First-principles data

Task: estimate the r2SCAN result for NiY2O4 (I4/mmm).
Answer: unit-cell parameter a 3.772 Å, c 11.76 Å, calculated density 5.965 g/cm^3 and average nearest-neighbor distance 2.032 Å

Q: What does HSE06 give for tetragonal GaSc3N4 (No. 123) (at the lattice parameters of Sc3InN4)?
A: The calculated lowest direct bandgap is 1.362 eV.

Q: What does PBE+D3(BJ) give for hexagonal stannic sulfide (No. 194)?
A: The volume per atom is 22.1 A^3/atom.

Task: estimate the LDA result for trigonal Mo2SSe3 (No. 164) (ordered, space group P-3m1, 5% unlike pairs).
Answer: calculated band gap 0.34 eV

Task: estimate the vdW-DF-cx result for Sr3CrN3 (P63/m) (at 10 GPa).
Answer: calculated band gap 0.00 eV

Q: What does PBE give for hexagonal Zn10CdCa (No. 191) (under uniaxial strain of +1.2% in the [11-20] direction)?
A: The volume per atom is 17.7 A^3/atom.

Q: What does MACE-MPA-0 (machine-learned potential) give for B2 TiCo?
A: The aggregate compressional wave velocity V_P is 5.713 km/s, the shear sound speed (polycrystalline) is 2.495 km/s and the Debye temperature Θ_D from the average sound velocity is 354.3 K.
Experiment gives TiCo (Pm-3m) a Debye temperature of 400 K (from elastic constants, quoted from Siethoff).

Task: estimate the PBE result for B20 cobalt monosilicide (No. 198) (+0.5% equibiaxial strain in (111)).
Answer: volume per atom 10.9 A^3/atom

Task: estimate the MACE-MPA-0 (machine-learned potential) result for monoclinic Ti2HfBa3O9 (No. 8) (-1.5% equibiaxial strain in (001)).
Answer: strain energy E_s 5.426 meV atom⁻¹ and mean in-plane stress σ_∥ (positive = tensile) -4.340 GPa

Task: estimate the r2SCAN result for Ti2WAl5 (Pmm2).
Answer: D(E) averaged from about 0.2 eV below to about 0.2 eV above E_F 0.525 states/eV per atom

Q: What does GW (G₀W₀@PBEsol) give for Ba2HfO4 (I4/mmm) (-3% uniaxial strain along [001]) (remark: doubtful: the step to a band edge, which was taken from another method's bands, may not hold here)?
A: The calculated band gap is 4.97 eV.

Q: What does SCAN give for cubic SnPbTa6 (No. 200)?
A: The D(E) averaged from about 0.2 eV below to about 0.2 eV above E_F is 1.080 states/eV per atom.

Q: What does r2SCAN give for rhombohedral NiLaO3 (remark: doubtful)?
A: The volume per atom is 11.3 A^3/atom.
In experiments on it, the volume is 11.25 Å³/atom (diffraction).

Task: estimate the PBE+D3(BJ) result for HfPt3SSe7 (Pm).
Answer: D(E) averaged from about 0.4 eV below to about 0.4 eV above E_F 0.184 states/eV per atom

Q: What does r2SCAN give for cubic K2SiF6 (Fm-3m) (+2% biaxial strain in the (001) plane)?
A: The calculated band gap is 8.45 eV.
Experimentally, unstrained K2SiF6 (Fm-3m) has an optical gap of 9.6 eV (powder, 7.3 K, exciton peak in synchrotron VUV luminescence excitation spectrum).

Task: estimate the EAM (force field) result for trigonal AlCuNi (No. 156) (remark: doubtful: it relaxed to a cell whose proportions differ from the given one's by over 8%).
Answer: elastic stiffness c44 20.80 GPa, ν_H 0.336, aggregate compressional wave velocity V_P 3.981 km/s, shear sound speed (polycrystalline) 1.978 km/s and Debye temperature Θ_D from the average sound velocity 280.3 K

Q: What does BLYP give for PtNi5 (Cmmm) (-1% uniaxial strain along [001])?
A: The net magnetic moment μ is 0.60 Bohr magnetons per atom.

Q: What does RPBE give for orthorhombic GaCu3 (No. 47)?
A: The D(E) averaged from about 0.2 eV below to about 0.2 eV above E_F is 0.298 states/eV per atom and the mean Fermi velocity ⟨v_F⟩ is 9.902 10⁵ m/s.

Q: What does PET-OMat-S (machine-learned potential) give for cubic Cd4SeS3 (No. 215)?
A: The compression modulus is 50 GPa.

Q: What does PBE+U give for HoOs2Sn2 (I4/mmm)?
A: The D(E) averaged from about 0.2 eV below to about 0.2 eV above E_F is 0.771 states/eV per atom, the DOS spin polarization near E_F is -2.36 % and the largest local spin magnetic moment μ_spin is 3.991 μ_B.

Q: What does PET-OMat-S (machine-learned potential) give for beta-PtO2 (Pnnm) (-1.2% biaxial strain in the (001) plane) (remark: without LO-TO splitting)?
A: The highest Γ-point phonon frequency is 678 cm^-1.
Measurements on unstrained PtO2 (α, P-3m1) find a highest zone-centre phonon of 560 cm⁻¹ (Eg, highest of Raman-active modes only, Raman scattering).

Q: What does PBE give for wurtzite ZnO (P63mc) (-0.5% uniaxial strain along [0001])?
A: The unit-cell parameter a is 3.292 Å, the c is 5.279 Å, the calculated density is 5.454 g/cm^3, the average nearest-neighbor distance is 2.002 Å, the minimum first-shell coordination distance d_min of Zn is 2.002 Å and the maximum distance from Zn to its first-shell neighbors is 2.010 Å.
Experimentally, unstrained ZnO (P63mc) has a = 3.25, c = 5.21 Å. Experimentally, unstrained ZnO (hexagonal, P63mc) has a density of 5.66 g/cm³.

Task: estimate the HSE06@PBE result for tetragonal CaNa2OF2 (No. 123) (under uniaxial strain of +1% in the [001] direction).
Answer: calculated band gap 3.79 eV

Task: estimate the WC result for V2GeSn (P3m1).
Answer: D(E) averaged from about 0.2 eV below to about 0.2 eV above E_F 1.157 states/eV per atom and mean Fermi velocity ⟨v_F⟩ 2.980 10⁵ m/s